{"formula": "CrIr₂", "sg": "P-62m", "xc": "PET-OMat-S (machine-learned potential)", "remark": "without LO-TO splitting", "highest zone-center phonon frequency [cm-1]": 323}
{"formula": "YCuO₃(010) slab", "sg": "Pbcm", "case": "18.2 Å thick", "xc": "MACE-MPA-0 (machine-learned potential)", "surface energy [J/m2]": 1.06}
{"formula": "SrTaNO₂", "sg": "Pm", "case": "neutral Ta vacancy defect (Vac_{Ta}) (next to 3 N and 3 O), 30-atom cell, chemical potentials of the pure elements", "xc": "BLYP", "remark": "doubtful: it includes the strain energy of another functional's geometry", "formation energy [eV]": 7.75}
{"formula": "HfNb₂Se₆", "case": "Sb-for-Nb substitution (Sb_{Nb}) in a sheet, on 1 of 6 sublattice sites", "xc": "r2SCAN+SOC", "work function [eV]": 5.34}
{"formula": "Al₄AsSb₃(11-20) slab", "sg": "P3m1", "case": "10.6 Å thick", "xc": "DFT-HSE06", "mean distance to the nearest neighbour [Å]": 2.566, "distance between the film's outermost nuclei [Å]": 9.190, "shortest distance between two atoms [Å]": 2.393}
{"formula": "MgMnBi2S4Br2", "sg": "C2/m", "xc": "DFT-HSE06", "remark": "not the ground state", "lattice constant a [Å]": 12.79, "lattice constant b [Å]": 3.926, "lattice constant c [Å]": 9.603, "density [g/cm³]": 5.410, "mean distance to the nearest neighbour [Å]": 2.588, "β of the conventional cell [°]": 91.80}
{"formula": "Ba₂Sr₃Ca₄(001) slab", "sg": "C2/m", "case": "8.6 Å thick", "xc": "DFT-PBEsol", "density of states within about 0.2 eV of the Fermi level [states/eV per atom]": 1.452}
{"formula": "LiFeCl₄(100) slab", "sg": "I-4", "case": "11.1 Å thick", "xc": "DFT (LDA)", "surface energy [J/m2]": 0.20}
{"formula": "Hf₂MnIn(110) slab", "sg": "P4/mmm", "case": "6.6 Å thick", "xc": "DFT (LDA)", "remark": "doubtful: it includes the strain energy of another functional's geometry", "surface energy [J/m2]": 2.11}
{"formula": "CaPb₄S₅(001) slab", "sg": "Immm", "case": "10.4 Å thick", "xc": "SG4", "electron affinity [eV]": 3.60}
{"formula": "TiTa(100) slab", "sg": "Cmmm", "case": "6.9 Å thick", "xc": "HSE12", "remark": "doubtful: the cells may differ in a second way, such as a distortion that only some of them made, so their differences needn't come from the stated change", "work function [eV]": 4.92}
{"formula": "Y₃Au₅(10-10) slab", "sg": "P-62m", "case": "12.6 Å thick", "xc": "r2SCAN+SOC", "density of states within about 0.2 eV of the Fermi level [states/eV per atom]": 0.664}
{"formula": "NiAgZn₄", "case": "(100) film, ~13 Å slab cut parallel to {001} of the tetragonal parent structure, with Cd occupying the outermost Zn sites", "xc": "DFT (LDA)", "density of states within about 0.2 eV of the Fermi level [states/eV per atom]": 0.388}
{"formula": "BaLaTe₂(10-10) slab", "sg": "R-3m", "case": "8.0 Å thick", "xc": "DFT-r2SCAN", "mean distance to the nearest neighbour [Å]": 3.226, "distance between the film's outermost nuclei [Å]": 7.568, "shortest distance between two atoms [Å]": 3.107}
{"formula": "MgCuAs(11-20) slab", "sg": "P6₃mc", "case": "8.2 Å thick", "xc": "DFT-HSE06", "ionization energy [eV]": 4.09}
{"formula": "Pb₃CdSn₃Te₇", "sg": "P1", "case": "neutral Pb-on-Te antisite (Pb_{Te}) (site 4 of 7), 28-atom cell, chemical potentials of the pure elements", "xc": "DFT-HSE06", "remark": "doubtful: it includes the strain energy of another functional's geometry", "formation energy [eV]": 2.12}
{"formula": "CdSnO₃(11-20) slab", "sg": "R3c", "case": "11.1 Å thick", "xc": "DFT-PBEsol", "ionization energy [eV]": 6.59}
{"formula": "In5Al2N2P5", "sg": "Imm2", "case": "neutral In-on-Al antisite (next to 4 P), 28-atom cell", "xc": "DFT-HSE06", "computed widest gap near the Fermi level [eV]": 0.545, "computed gap between filled and empty levels [eV]": 0.545}
{"formula": "Cd₂Pb₃Sn₃S₈", "sg": "Pmm2", "xc": "DFT (LDA)", "remark": "doubtful: it includes the strain energy of another functional's geometry", "formation energy [eV/atom]": -0.55}
{"formula": "Mo₅B₃", "sg": "Fmmm", "case": "S-for-B substitution (S_{B}) (10-fold site), on 1 of 12 sublattice sites", "xc": "DFT-PBEsol", "density of states within about 0.4 eV of the Fermi level [states/eV per atom]": 0.556}
{"formula": "AlGaTe₅", "sg": "Cmc2₁", "xc": "r2SCANh", "remark": "doubtful: it includes the strain energy of another functional's geometry", "energy of mixing from Ga2Te5 and Al2Te5 in the Cmc21 structure [meV/atom]": 0.606}
{"formula": "Sn₃Ge₈C₃", "sg": "Cm", "xc": "DFT-PBEsol", "density of states within about 0.4 eV of the Fermi level [states/eV per atom]": 0.149}
{"formula": "In4SnO8", "sg": "C2/m", "case": "neutral O vacancy (next to 4 In), 26-atom cell", "xc": "DFT-r2SCAN", "mean outward shift of the defect site's first shell of neighbours [Å]": -0.077, "largest shift of a host atom [Å]": 0.515}
{"formula": "hexagonal LaBr₃(0001) slab", "sg": "P6₃/m", "case": "6.7 Å thick", "xc": "sX-LDA", "computed smallest direct gap [eV]": 4.084, "experimental value": "bulk LaBr3 (P63/m): band gap 5.9 eV"}
{"formula": "TaPt", "case": "(110) film, approximately 9 Å in thickness, {11-22}-oriented with respect to the parent hexagonal axes", "xc": "HSE12", "work function [eV]": 4.45}
{"formula": "YScCSe", "sg": "P63mc", "case": "(11-20) surface, 9.0 Å film", "xc": "DFT-r2SCAN", "surface energy [J/m2]": 1.40}
{"formula": "Ca2VIr3", "sg": "P63/mmc", "case": "(10-10) surface, 4.7 Å film", "xc": "DFT-r2SCAN", "density of states within about 0.2 eV of the Fermi level [states/eV per atom]": 0.943}
{"formula": "CsRb₂Au₃Sb₂", "sg": "R-3m", "xc": "DFT-r2SCAN", "elastic constant C33 [GPa]": 40.88, "elastic constant C44 [GPa]": 10.87, "Poisson's ratio (Hill average)": 0.301, "longitudinal speed of sound in a polycrystal [km/s]": 2.115, "transverse speed of sound in a polycrystal [km/s]": 1.128, "elastic Debye temperature [K]": 115.1}
{"formula": "Pd₇Te", "sg": "Fm-3m", "case": "Pt-for-Pd substitution (Pt_{Pd}) (next to 10 Pd and 2 Te), doped with 14.3% platinum", "xc": "optB86b-vdW", "density of states within about 0.4 eV of the Fermi level [states/eV per atom]": 1.214}
{"formula": "ScRu2P2", "sg": "I4/mmm", "case": "(100) surface, 7.9 Å film", "xc": "DFT-HSE06", "computed band gap [eV]": 0.00}
{"formula": "RaSb2O6", "sg": "P-31m", "xc": "r2SCAN+D4", "formation energy [eV/atom]": -2.09}
{"formula": "La₄LuScO₉", "sg": "Cm", "case": "Cl-for-O substitution (Cl_{O}) (site 1 of 9), on 1 of 18 sublattice sites", "xc": "DFT-r2SCAN", "remark": "doubtful: two programs disagree under PBEsol", "substitution energy [eV]": 2.40}